Computed values

Mg2Ni3As (No. 166), Mn replacing Ni, substituted fraction x = 1/12 by r2SCAN => density of electronic states g(E) within roughly 0.4 eV on either side of the Fermi level 0.466 states/eV per atom, spin polarization around the Fermi energy 0.89 %, net magnetic moment of the simulation cell (spin only) 3.064 Bohr magnetons, largest local spin magnetic moment μ_spin 3.370 Bohr magnetons
NaHF2 (Pnnm) by SevenNet-0 (machine-learned potential) => cell volume per atom 11.6 Å3/atom [expt.: NaHF2 (R-3m): volume 11.98 Å³/atom (diffraction)]